Simulation summary

compound, measured, method, cell volume per atom [Å³/atom]
thortveitite-type Mg2P2O7, volume = 10.69 Å³/atom (diffraction), GGA-PBEsol, 10.7